LaAgAu2Ga2 [P-3m1] by DFT-r2SCAN (remark: metallic, and in good metals electrons carry most of the heat) => electronic thermal conductivity κe at 300 K estimated using the Wiedemann-Franz law 20 W/m-K, B/G 2.94, longitudinal sound velocity vL 3.64 km s⁻¹, transverse speed of sound 1.76 km s⁻¹, average acoustic velocity 1.98 km s⁻¹, T_Debye 215 K, theoretical minimum κL 0.53 W/m-K
Nb5Si3 [I4/mcm] by DFT-r2SCAN (remark: metallic, and in good metals electrons carry most of the heat) => electronic thermal conductivity κe at 300 K estimated using the Wiedemann-Franz law 29 W/m-K, B/G 1.79, longitudinal sound velocity vL 7.02 km s⁻¹, transverse speed of sound 3.97 km s⁻¹, average acoustic velocity 4.42 km s⁻¹, T_Debye 522 K, theoretical minimum κL 1.3 W/m-K
alpha-ZrSi [Pnma] by DFT-r2SCAN (remark: metallic, and in good metals electrons carry most of the heat) => electronic thermal conductivity κe at 300 K estimated using the Wiedemann-Franz law 37 W/m-K, B/G 1.50, longitudinal sound velocity vL 7.08 km s⁻¹, transverse speed of sound 4.21 km s⁻¹, average acoustic velocity 4.66 km s⁻¹, T_Debye 532 K, theoretical minimum κL 1.3 W/m-K
ErHg3 [P63/mmc] by DFT-r2SCAN (remark: metallic, and in good metals electrons carry most of the heat) => electronic thermal conductivity κe at 300 K estimated using the Wiedemann-Franz law 30 W/m-K, B/G 4.08, longitudinal sound velocity vL 2.62 km s⁻¹, transverse speed of sound 1.13 km s⁻¹, average acoustic velocity 1.27 km s⁻¹, T_Debye 133 K, theoretical minimum κL 0.34 W/m-K
Hf4SnSiC2 [P-6m2] by DFT-r2SCAN (remark: metallic, and in good metals electrons carry most of the heat) => electronic thermal conductivity κe at 300 K estimated using the Wiedemann-Franz law 29 W/m-K, B/G 1.53, longitudinal sound velocity vL 5.15 km s⁻¹, transverse speed of sound 3.05 km s⁻¹, average acoustic velocity 3.37 km s⁻¹, T_Debye 396 K, theoretical minimum κL 0.97 W/m-K
ScHfTi2N4 [P2/m] by DFT-r2SCAN (remark: metallic, and in good metals electrons carry most of the heat) => electronic thermal conductivity κe at 300 K estimated using the Wiedemann-Franz law 35 W/m-K, B/G 1.42, longitudinal sound velocity vL 8.30 km s⁻¹, transverse speed of sound 5.00 km s⁻¹, average acoustic velocity 5.53 km s⁻¹, T_Debye 753 K, theoretical minimum κL 2.1 W/m-K
YZr2Rh3 [P4/mmm] by DFT-r2SCAN (remark: metallic, and in good metals electrons carry most of the heat) => electronic thermal conductivity κe at 300 K estimated using the Wiedemann-Franz law 21 W/m-K, B/G 4.05, longitudinal sound velocity vL 4.59 km s⁻¹, transverse speed of sound 1.98 km s⁻¹, average acoustic velocity 2.23 km s⁻¹, T_Debye 251 K, theoretical minimum κL 0.68 W/m-K
La3Zn2 [I4/mmm] by DFT-r2SCAN (remark: metallic, and in good metals electrons carry most of the heat) => Wiedemann–Franz estimate of the electron thermal conductivity in PBEsol at 300 K 9.0 W/m-K, B/G 1.61, longitudinal sound velocity vL 3.33 km s⁻¹, transverse speed of sound 1.94 km s⁻¹, average acoustic velocity 2.15 km s⁻¹, T_Debye 209 K, theoretical minimum κL 0.43 W/m-K
Ta4CoSi [I422] by DFT-r2SCAN (remark: metallic, and in good metals electrons carry most of the heat) => electronic thermal conductivity κe at 300 K estimated using the Wiedemann-Franz law 9.3 W/m-K, B/G 2.01, longitudinal sound velocity vL 5.15 km s⁻¹, transverse speed of sound 2.82 km s⁻¹, average acoustic velocity 3.14 km s⁻¹, T_Debye 374 K, theoretical minimum κL 0.96 W/m-K [expt.: Ta4CoSi (P4/mcc): Debye temperature = 346 K (polycrystal, calorimetric, heat capacity at 0.6-10 K)]
TaWIr6 [P-6m2] by DFT-r2SCAN (remark: metallic, and in good metals electrons carry most of the heat) => electronic thermal conductivity κe at 300 K estimated using the Wiedemann-Franz law 50 W/m-K, B/G 1.75, longitudinal sound velocity vL 5.47 km s⁻¹, transverse speed of sound 3.12 km s⁻¹, average acoustic velocity 3.47 km s⁻¹, T_Debye 422 K, theoretical minimum κL 1.1 W/m-K
Zr6CN5 [C2/m] by DFT-r2SCAN (remark: metallic, and in good metals electrons carry most of the heat) => electronic thermal conductivity κe at 300 K estimated using the Wiedemann-Franz law 43 W/m-K, B/G 1.57, longitudinal sound velocity vL 8.15 km s⁻¹, transverse speed of sound 4.79 km s⁻¹, average acoustic velocity 5.30 km s⁻¹, T_Debye 685 K, theoretical minimum κL 1.9 W/m-K
ZrZnGaAl [Pmmm] by DFT-r2SCAN (remark: metallic, and in good metals electrons carry most of the heat) => electronic thermal conductivity κe at 300 K estimated using the Wiedemann-Franz law 100 W/m-K, B/G 1.39, longitudinal sound velocity vL 5.91 km s⁻¹, transverse speed of sound 3.59 km s⁻¹, average acoustic velocity 3.96 km s⁻¹, T_Debye 463 K, theoretical minimum κL 1.1 W/m-K